{"formula": "Co₂CuAl intermetallic", "sg": "No. 69", "xc": "HISS", "remark": "doubtful: the cell isn't fully relaxed", "theoretical band gap [eV]": 0.00}
{"formula": "SnGe₃S₄", "sg": "No. 6", "case": "fixed SnGe₃Se₄ cell", "expt.": "Ge0.75Sn0.25S (Pnma): band gap 1.4 eV (nanostructure, diffuse reflectance)", "xc": "HSE06", "theoretical band gap [eV]": 1.90}
{"formula": "Cd2HgMgTe4", "sg": "Pmm2", "xc": "HSE06", "theoretical band gap [eV]": 1.40}
{"formula": "cesium silver iodide (Cs₃Ag₂I)", "sg": "No. 123", "xc": "DSH", "theoretical band gap [eV]": 0.59}
{"formula": "KNaMg₂Ge₄O₁₀F₂", "sg": "No. 12", "case": "fixed KNaMg₂Si₄O₁₀F₂ cell", "xc": "HSE06", "theoretical band gap [eV]": 5.71}
{"formula": "Sc2SnS4", "sg": "C2/m", "xc": "LDA", "remark": "doubtful: the gap is so narrow that the bands may be crossed or inverted", "theoretical band gap [eV]": 0.02}
{"formula": "Sn₂Si₃Ge₃", "sg": "No. 8", "xc": "r²SCAN", "theoretical band gap [eV]": 0.40}
{"formula": "CoInSi", "sg": "P21/m", "xc": "WC+SOC", "theoretical band gap [eV]": 0.00}
{"formula": "RbAsS2", "sg": "Cc", "case": "+2% biaxial strain in the (010) plane", "xc": "SCAN+rVV10", "theoretical band gap [eV]": 2.19}
{"formula": "SnGe₃O₄", "sg": "No. 1", "xc": "LDA", "theoretical band gap [eV]": 1.71}
{"formula": "IrSiS", "sg": "No. 14", "xc": "B1WC", "theoretical band gap [eV]": 1.98}
{"formula": "CdSiBi₂", "sg": "No. 122", "xc": "HSE06", "theoretical band gap [eV]": 0.00}
{"formula": "Hf₃ZrCN₃", "sg": "No. 47", "xc": "PBEsol", "theoretical band gap [eV]": 0.00}
{"formula": "barium telluride (BaTe₃)", "sg": "No. 113", "xc": "HSE06", "theoretical band gap [eV]": 1.54}
{"formula": "AuPdSn intermetallic", "sg": "No. 44", "xc": "r²SCAN", "theoretical band gap [eV]": 0.00}
{"formula": "CaLaPt4", "sg": "C2/m", "xc": "vdW-DF2", "theoretical band gap [eV]": 0.00}
{"formula": "TiAg₂ intermetallic", "sg": "No. 65", "xc": "PBEsol", "theoretical band gap [eV]": 0.00}
{"formula": "Ga3AlN3P", "sg": "R3m", "case": "-1% biaxial strain in the (0001) plane", "xc": "r²SCAN", "theoretical band gap [eV]": 0.39}
{"formula": "hafnium tin selenide (HfSnSe)", "sg": "No. 129", "xc": "LDA", "theoretical band gap [eV]": 0.00}
{"formula": "AgSnGaF6", "sg": "P312", "case": "-2% biaxial strain in the (11-20) plane", "xc": "HSE06", "theoretical band gap [eV]": 4.19}
{"formula": "Mg2V2IBr7", "sg": "Cm", "xc": "HSE06+D3(BJ)", "remark": "not the ground state", "theoretical band gap [eV]": 3.82}
{"formula": "WMo₂S₄Te₂", "sg": "No. 8", "case": "ε = +2% along [010], all other strain components zero", "xc": "rVV10", "theoretical band gap [eV]": 0.68}
{"formula": "VB2", "sg": "R-3m", "case": "on the lattice of WB2", "expt.": "unstrained VB2 (P6/mmm): band gap 0 eV (a metal, no gap)", "xc": "LDA+SOC", "theoretical band gap [eV]": 0.00}
{"formula": "vanadium sulfide (VS₂)", "sg": "No. 166", "xc": "HSE06", "remark": "not the ground state; doubtful", "theoretical band gap [eV]": 0.00}
{"formula": "zirconium nickel silicide (ZrNi₂Si₂)", "sg": "No. 139", "case": "-0.75% (110) biaxial strain", "xc": "HSE06", "theoretical band gap [eV]": 0.00}
{"formula": "MgSiSb₂", "sg": "No. 122", "xc": "r2SCAN+rVV10", "theoretical band gap [eV]": 1.14}
{"formula": "tantalum antimonide (Ta₃Sb)", "sg": "No. 221", "expt.": "Ta3Sb (Pm-3n): band gap 0 eV (a metal, no gap)", "xc": "LDA", "theoretical band gap [eV]": 0.00}
{"formula": "TlScTe2", "sg": "R3m", "xc": "HSE06", "theoretical band gap [eV]": 0.56}
{"formula": "zirconium molybdenum oxide (ZrMo₂O₈)", "sg": "No. 12", "case": "sheared by +2.25% between the [100] and [010] axes", "xc": "HSE06+D3(BJ)", "theoretical band gap [eV]": 4.70}
{"formula": "HfSnGe₂O₈", "sg": "No. 35", "xc": "LDA", "theoretical band gap [eV]": 1.86}
{"formula": "MgSiO3", "sg": "R3c", "expt.": "MgSiO3 (enstatite, Pbca): band gap 8.8 eV (300 K, normal-incidence specular reflectance)", "xc": "revTPSS", "theoretical band gap [eV]": 5.50}
{"formula": "ruthenium zirconium germanide (Ru₂ZrGe)", "sg": "No. 123", "xc": "HSE06", "theoretical band gap [eV]": 0.00}